r2SCAN gives L10 VIr (space group P4/mmm) an a of 2.738 Å, a length of lattice vector c of 3.640 Å, a mass density of 14.80 g cm⁻³, an avg. NN distance r_NN of 2.657 Å, a distance from iridium to the closest atom in its first coordination shell of 2.657 Å and a longest Ir bond length in the first coordination shell of 2.738 Å. As measured, it has a = 2.77, c = 3.651 Å (diffraction).
HSE06 gives AlB2N3 (space group Cm) (at 7.5 GPa) a calculated E_g^dir of 4.591 eV.
rVV10 predicts that GeSb2Se4 (space group R-3m, #166) has a bulk modulus K of 41 GPa.
SevenNet-l3i5 (machine-learned potential) gives MgAuF4 (space group P2_1/c, #14) a lowest optical phonon frequency at Γ (imaginary shown as negative) of 50.70 cm⁻¹.
r²SCAN+D3(BJ) predicts that Al2Se2ClBr (space group Cm, #8) (in the Al2Te2ClBr lattice) (remark: without LO-TO splitting) has a highest optical phonon frequency at Γ of 546 cm⁻¹.
r2SCAN predicts that YbPdAg4 (space group F-43m, #216) (in the YbPdCu4 lattice) has a lowest optical phonon frequency at Γ (imaginary shown as negative) of -46.71 cm⁻¹.
vdW-DF3-opt1 predicts that Y10PN (space group P2/m, #10) has a density of electronic states g(E) within roughly 0.4 eV on either side of the Fermi level of 1.189 states/eV per atom.
PET-OMAD-S (machine-learned potential) gives InGa6As5Sb2 (space group Imm2, #44) (+1% (001) biaxial strain) a strain-induced change in total energy of 1.232 meV/atom and a mean in-plane normal stress in the tension-positive convention of 0.775 GPa.
r2SCAN gives K2CN2 (space group C2/m, #12) a mean atomic volume of 17.9 A^3/atom.
PBEsol gives TaTiWSi6 (space group Fmm2, #42) a lowest optical phonon frequency at Γ (imaginary shown as negative) of 111.6 cm⁻¹, an electron-phonon coupling strength λ of 0.299 and an electronic mean free path ℓ at 300 K of 9.595 nm.
PBEsol gives zincblende GaAs a lattice thermal conductivity at 300 K, averaged over x, y and z of 37.65 W m⁻¹ K⁻¹ and a mean κ_lat of the monoisotopic crystal at T = 300 K of 38.43 W m⁻¹ K⁻¹. Experiment gives it a thermal conductivity of 46 W/(m K) (typical value).
PET-OMat-S (machine-learned potential) gives chalcostibite CuSbS2 (space group Pnma, #62) (uniaxially strained by +3.6% along [100], zero transverse strain) a lowest optical phonon frequency at Γ (imaginary shown as negative) of 36.66 cm⁻¹.